First-principles data

DFT-r2SCAN predicts that CoRe<sub>5</sub>Zr<sub>3</sub> (R-3, #148) has a volumetric mass density of 13.84 g/cm3, an energy relative to the most stable decomposition products of 10 meV/atom, an atomisation energy per atom of 6.99 eV/atom and an electronic density of states at the Fermi level N(E<sub>F</sub>) of 0.77 per eV per atom.
r2SCAN+rVV10 predicts that Sn<sub>4</sub>In<sub>7</sub>Zn<sub>4</sub>MoSb<sub>16</sub> (P-4, #81) has a bulk modulus K of 48 GPa.
DFT-PBEsol gives SrYSc4Ga2Si2S2 (Pmmn) an E<sub>form</sub> of -1.23 eV/atom.
DFT-r2SCAN gives the (11-20) surface of CaPd4Al (P6/mmm) a surface energy of 1.41 J/m2.
DFT-HSE06 predicts that ordered Rb<sub>0.5</sub>K<sub>0.5</sub>NbTe<sub>2</sub> (P-3m1, #164) has a theoretical bandgap of 1.04 eV.
r2SCAN+rVV10 gives Cd<sub>5</sub>Hg<sub>5</sub>GdLiTe<sub>6</sub>Se<sub>6</sub> (P1, #1) a volumetric mass density of 6.52 g/cm3, an energy relative to the most stable decomposition products of 96 meV/atom and an atomisation energy per atom of 2.56 eV/atom.
DFT-r2SCAN gives Ta<sub>3</sub>CsTeSe<sub>2</sub>S<sub>3</sub> (Amm2, #38) a total magnetic moment per atom of 0.00 μB per atom.
r2SCAN+rVV10 gives Mg5Zn2AlSbTe7 (Pmm2) a modulus of rigidity of 17 GPa and a modulus of elasticity of 45 GPa.
r2SCAN+U gives AlCoBe<sub>3</sub>LaO<sub>7</sub> (P31c, #159) a volumetric mass density of 4.85 g/cm3 and an energy relative to the most stable decomposition products of 83 meV/atom.
DD-RSH-CAM gives Ca2NF (Pmmn) a theoretical band gap energy E<sub>g</sub> from DD-RSH-CAM of 3.89 eV.
DFT-HSE06 predicts that Al<sub>16</sub>Zn<sub>8</sub>Li<sub>16</sub>Se<sub>39</sub> (P1, #1) has a theoretical bandgap of 3.19 eV.
DFT-r2SCAN gives SrY3Si4 (Pmmn) a theoretical bandgap of 0.00 eV.
DFT-r2SCAN gives Mn3Ga2C (P4132) an E<sub>form</sub> of -0.15 eV/atom.
RPBE gives PtRhAs<sub>4</sub> (P2<sub>1</sub>/c, #14) (slab: large) an oxygen adsorption energy calculated with the RPBE functional of 1.34 eV, an OH adsorption energy using the revised PBE functional of Hammer, Hansen and Nørskov of -0.01 eV and a ΔE(*O) − ΔE(*OH) (GGA-RPBE) of 1.35 eV.
DFT-r2SCAN gives a dizirconium silicide(101) slab (I4/mcm, #140) a work function Φ of 3.26 eV.
DFT-PBEsol predicts that La2Au (Pnma) has a bulk modulus K of 47 GPa.
DFT-r2SCAN predicts that a Ru<sub>7</sub>Zr<sub>4</sub>As<sub>6</sub>(211) slab (Im-3m, #229) has a work function Φ of 4.04 eV.
DFT-r2SCAN gives Ni<sub>2</sub>Nb (Immm, #71) an E<sub>form</sub> of -0.21 eV/atom.
DFT-r2SCAN predicts that Li2NiMn3O8 (P4332) has a total magnetic moment per atom of 0.50 μB per atom. Experimentally, Li2NiMn3O8 (P4332) has a saturation moment per atom of 0.4571 μB (cation-ordered cubic spinel, powder, 2 K, VSM magnetization isotherm).
G0W0 with the Bethe-Salpeter equation (from r2SCAN) gives H<sub>2</sub>SiCO (Cmc2<sub>1</sub>, #36) a theoretical optical band gap (G0W0-BSE) of 6.89 eV, a lowest direct excitonic transition energy from G₀W₀ and the Bethe–Salpeter equation of 6.89 eV and a theoretical exciton binding energy E<sub>b</sub> accounted for in the optical band gap of 0.68 eV.
derived from a search for surface states (r2SCAN) gives Ga<sub>2</sub>MgGeN<sub>4</sub> (I-42m, #121) (remark: may differ on a face or cut of like energy) a semilocal E<sub>g</sub>(surface)/E<sub>g</sub>(bulk) of 80 %.
DFT-r2SCAN gives Ag15Hg(AsO4)(SO4)3Te4 (R3) an average volume per atom of 16.8 Å^3/atom.
r2SCAN+rVV10 gives the (10-1) surface of CaAc2ZrTe6 (P21/c) a surface energy of 0.63 J/m2.
DFT-PBEsol predicts that the (001) surface of Zr4Ni3Ge (Pm) (no spin) has a surface energy of 1.62 J/m2.